When SnMgSe2 (Pmc21) is calculated with r2SCAN meta-GGA, the ΔHf is -0.86 eV atom⁻¹.
When CrPtNi6 (P4/mmm) is calculated with optPBE-vdW, the net magnetization is 0.00 μ_B/atom.
When CoPtNi4 (Pm) is calculated with GGA-PBEsol, the theoretical bandgap energy is 0.00 eV.
When InScZnO4 (R3m) (-2% (0001) biaxial strain) is calculated with r2SCAN meta-GGA (remark: doubtful), the hole effective mass (harmonic mean over directions) is 1.615 m_0.
When CB4Cl6O (R3m) is calculated with r2SCAN+rVV10, the volume per atom is 20.7 Å^3/atom. When it is measured, the volume is 22.69 Å³/atom (292 K, diffraction).
When MgZn5O6 (C222) is calculated with GGA-PBEsol, the hole effective mass (harmonic mean over directions) is 0.523 m_0.
When AlGa5N5As (P3m1) (3 GPa) is calculated with HSE06 hybrid DFT, the N(E) within ~0.4 eV of EF is 0.053 states/eV per atom.
We ran PET-MAD-S 1.6 (machine-learned potential) on K2NaBi (P63/mmc) and found that its elastic tensor component C44 is 8.48 GPa, its Poisson's ratio (Hill) is 0.185, its longitudinal acoustic velocity (polycrystalline average) is 2.817 km/s, its polycrystalline shear wave velocity is 1.752 km/s and its Debye temperature (elastic) is 168.3 K.